CdTe | MS2 | mean atomic volume 34 Å³ per atom [lab value: volume 34.01 Å³/atom (diffraction)]
cubic LiAg3Br4 (Pm-3m) | PBEsol | incompressibility 47 GPa
NbAl (I41/amd) | r2SCAN | density of states within about 0.2 eV of the Fermi energy 0.523 states/eV per atom | mean magnitude of the group velocity on the Fermi surface 4.720 10⁵ m/s | direction-averaged Drude plasma frequency 4.475 eV | free-carrier plasma energy in the ab plane 3.785 eV | unscreened plasma frequency along c 5.604 eV | orientation-averaged ρλ product 12.96 10⁻¹⁶ Ω m²
trigonal TaW2 (P-3m1) | EAM (force field) | mean atomic volume 16 Å³ per atom
cubic Zn4TeSe3 (P-43m) | PBEsol (remark: doubtful) | average ε∞ 8.058 | long-wavelength refractive index n∞ averaged over polarisation directions 2.839
B2 RuAl (Pm-3m), P = 2.5 GPa | r2SCAN | electron-phonon coupling strength λ 0.383 | electronic mean free path at room temperature 9.043 nm
tetragonal SrCu2Se2 (I4/mmm) | PBEsol | E_form -0.8 eV atom⁻¹
KCl | PBE+D3(BJ) | Poisson's ratio (Hill) 0.270 | longitudinal acoustic velocity (polycrystalline average) 4.011 km s⁻¹ | transverse sound velocity vt of the polycrystalline aggregate 2.251 km s⁻¹ | Debye temperature from elastic constants 237.3 K [lab value: Poisson's ratio 0.27 (sylvite), longitudinal speed of sound 3.88 km/s (sylvite), transverse speed of sound 2.18 km/s (sylvite, isotropic polycrystalline average), Debye temperature 235 K (cubic)]
AgAl (I41/amd) | PET-OMAD-S (machine-learned potential) | mean atomic volume 16 Å³ per atom [lab value: AgAl (R-3m): volume 17.18 Å³/atom (diffraction)]
Ta3NbC2 (P3m1) | RPBE | mean atomic volume 14 Å³ per atom
hexagonal BaAlSi (P-6m2), constrained to the BaAlGe lattice | r2SCAN | 300 K lattice-scattering resistivity in the basal plane 60.05 μΩ-cm | c-axis electron-phonon resistivity at room temperature 228.8 μΩ-cm | electron-phonon coupling strength λ 0.777 | electronic mean free path at room temperature 2.974 nm
rhombohedral NaLiCo2O4 (R-3m), superlattice with 1/1 periodicity | PET-MAD-S 1.6 (machine-learned potential) | single-crystal elastic constant C44 65.72 GPa | Poisson's ratio (Hill) 0.243 | longitudinal acoustic velocity (polycrystalline average) 7.313 km s⁻¹ | transverse sound velocity vt of the polycrystalline aggregate 4.258 km s⁻¹ | Debye temperature from elastic constants 685.6 K